Computed values

Calculations on Al2TeO6 (Cmmm, No. 65) with HSE06@PBE yield a calculated minimum direct band gap of 2.169 eV.
With PBE+rVV10L, we obtain for ordered MgS0.5Te0.5 (P3m1, No. 156) a calculated minimum direct band gap of 1.485 eV.
With vdW-DF-C09, we obtain for GaS (P63mc) (on the lattice of GaSe) a calculated minimum direct band gap of 0.776 eV. Experiment gives unstrained GaS (hexagonal, P63/mmc) a smallest direct gap of 3.05 eV.
With hybrid DFT (HSE06), we obtain for Hf2SnGeO8 (Immm) (-1.6% biaxial strain in the (001) plane) a calculated minimum direct band gap of 3.752 eV.
Calculations on Hf2ZrSiO8 (R3m, No. 160) with DFT (PBE) yield a calculated minimum direct band gap of 2.440 eV.
Calculations on ordered Cd0.5Mg0.5SnO3 (R3, No. 146) with hybrid DFT (HSE06) yield a calculated minimum direct band gap of 3.260 eV.
With hybrid DFT (HSE06), we obtain for TiO2-II (Pbcn, No. 60) (uniaxial strain ε = -2% along [010]) a calculated minimum direct band gap of 4.112 eV. In the lab, unstrained TiO2 (anatase, I41/amd) shows a smallest direct gap of 3.5 eV.
With HSE06@PBE, we obtain for Hf2GeSiO8 (Pmmm) a calculated minimum direct band gap of 3.427 eV.
With HSE06@PBE, we obtain for Cs6OCl4 (R-3c, No. 167) a calculated minimum direct band gap of 3.340 eV.
With HSE06@PBE, we obtain for Ca3ZrSn2O9 (Cmmm) a calculated minimum direct band gap of 4.377 eV.
With HSE06@PBE, we obtain for ordered GaTe0.25Se0.25S0.5 (P3m1, No. 156) (ε_biax = -0.8% in the (0001) plane) a calculated minimum direct band gap of 0.857 eV.
Calculations on HfO2 (P42/nmc) with HSE06@PBE yield a calculated minimum direct band gap of 6.549 eV. Experimentally, HfO2 (monoclinic, P21/c) has a smallest direct gap of 5.61 eV (powder, 300 K, diffuse reflectance).